Calculated properties

According to HSE06+D3(BJ), the C<sub>S</sub> defect (site 3 of 3) in Ta<sub>2</sub>PdS<sub>6</sub> (C2/m) (1/18 substitution) has a density of states N(E) averaged over approximately E<sub>F</sub> ± 0.4 eV of 0.165 states/eV per atom.

At the r2SCAN+D3(BJ)-ATM level, a (100) slab of Ag<sub>4</sub>ZnIn<sub>2</sub> (C2/m) (5.8 Å slab) (remark: doubtful) shows a density of states N(E) averaged over approximately E<sub>F</sub> ± 0.2 eV of 0.401 states/eV per atom.

According to HSE06+D3(BJ), the Ca<sub>Ta</sub> defect (site 1 of 2) in 4Hb-TaS<sub>2</sub> (1/12 substitution) has a density of states N(E) averaged over approximately E<sub>F</sub> ± 0.4 eV of 0.371 states/eV per atom.

At the N12 level, PbGeTeO<sub>6</sub> (P312) shows a hole effective mass (harmonic mean over directions) of 0.692 mₑ.

According to vdW-DF3-opt2, a (100) slab of LaRhPdGa<sub>2</sub> (P4/nmm) (8.7 Å slab) (remark: doubtful: it includes the strain energy of another functional's geometry) has a surface energy σ of 1.40 J/m2.

According to DFT-r2SCAN, La2Al2Ge (Cmcm) has an enthalpy of formation of -0.72 eV atom⁻¹.

At the DFT-HSE06 level, a neutral Mg vacancy in BaMgPt2Zn (I-4m2) (25-atom cell) shows a density of states N(E) averaged over approximately E<sub>F</sub> ± 0.4 eV of 0.265 states/eV per atom.

According to PET-OMat-S (machine-learned potential), Cu<sub>4</sub>MnTe<sub>4</sub> (I-42m) (remark: without LO-TO splitting) has a maximum zone-center phonon frequency (no LO-TO splitting) of 197 cm-1.

According to DFT-HSE06, the (001) surface of AgBO2 (C2/c) (11.4 Å film) has a VBM depth below vacuum of 7.34 eV.

At the DFT-r2SCAN level, the Pt<sub>Ta</sub> (q = 0) defect in TaMnPt<sub>2</sub> (P4/mmm) (simulation box of 32 atoms) shows a density of states N(E) averaged over approximately E<sub>F</sub> ± 0.4 eV of 0.395 states/eV per atom, a spin polarization P close to the Fermi level of -52.50 %, a total magnetization of the cell of 20.43 Bohr magnetons and a largest single-site spin moment (m<sub>max</sub>) of 3.564 Bohr magnetons.

At the DFT-HSE06 level, a (10-10) slab of Sr<sub>2</sub>YS<sub>3</sub> (P-3m1) (10.5 Å slab) shows a calculated energy gap of 0.00 eV.

At the HSE03 level, a (010) slab of CaSn<sub>2</sub>Te<sub>3</sub> (Immm) (9.4 Å slab) shows a VBM depth below vacuum of 4.32 eV.

According to AM05, SrMgP<sub>2</sub>O<sub>7</sub> (C2) (remark: doubtful) has a hole effective mass (harmonic mean over directions) of 3.024 mₑ.

At the PET-MAD-S 1.6 (machine-learned potential) level, MgTiZn (P4/nmm) shows a Voigt–Reuss–Hill shear modulus of 36.55 GPa, a VRH Young's modulus of 92.28 GPa, a second-order elastic constant C<sub>11</sub> of 94.76 GPa, a second-order elastic constant C<sub>12</sub> of 53.35 GPa, a second-order elastic constant C<sub>13</sub> of 51.34 GPa and a second-order elastic constant C<sub>33</sub> of 82.63 GPa.

According to SG4, the (001) surface of Ba2GaSe (Cmcm) (9.0 Å film) has a density of states N(E) averaged over approximately E<sub>F</sub> ± 0.2 eV of 0.430 states/eV per atom.

According to DFT-HSE06, a (001) slab of perovskite GdVO<sub>3</sub> (7.9 Å slab) (remark: not the ground state) has a total magnetic moment per atom of 1.80 Bohr magnetons per atom.

According to SG4, the (100) surface of Ba2TaAs3 (Cmcm) (12.8 Å film) (remark: doubtful) has a density of states N(E) averaged over approximately E<sub>F</sub> ± 0.2 eV of 0.301 states/eV per atom.

According to DFT-PBEsol, a (11-20) slab of CaCuSb (P6<sub>3</sub>/mmc) (4.4 Å slab) has an E<sub>vac</sub> − E<sub>CBM</sub> of 3.16 eV.

According to PBEsol+DMFT, TiWCo<sub>3</sub>Pt<sub>3</sub> (P-4m2) has a max. long-lived d moment (PM state) of 1.034 Bohr magnetons, a largest instantaneous d-shell moment m<sub>inst</sub> of 1.645 Bohr magnetons and a quasi-particle mass in units of the bare band mass of 1.995.

According to OFR2, the V<sub>Sc</sub> (q = 0) defect (14-fold site) in Mg<sub>5</sub>Sc<sub>3</sub> (I4/mmm) (simulation box of 32 atoms) has a density of states N(E) averaged over approximately E<sub>F</sub> ± 0.4 eV of 0.844 states/eV per atom.

At the r2SCAN+SOC level, the Hf<sub>Zr</sub> defect (site 2 of 2) in Zr<sub>4</sub>GaN<sub>2</sub>S (P-6m2) (1/16 substitution) shows a density of states N(E) averaged over approximately E<sub>F</sub> ± 0.4 eV of 0.384 states/eV per atom.

At the r2SCAN+rVV10 level, Al substituting for Si in a sheet of SiP (1 in 32) (remark: doubtful) shows an E<sub>vac</sub> − E<sub>CBM</sub> of 5.86 eV.

At the DFT-HSE06 level, the (110) surface of HfNH (F-43m) (5.2 Å film) shows a calculated minimum direct band gap of 2.194 eV.

According to r2SCAN+rVV10, Li substituting for In in wurtzite InAs (P63mc) (1 in 18) has a calculated largest energy gap near the Fermi level of 0.368 eV and a calculated gap between the highest occupied and lowest unoccupied levels of 0.000 eV. In the lab, InAs (wurtzite, P63mc) shows a band gap of 0.44 eV (nanostructure, 300 K, polarized photocurrent spectroscopy).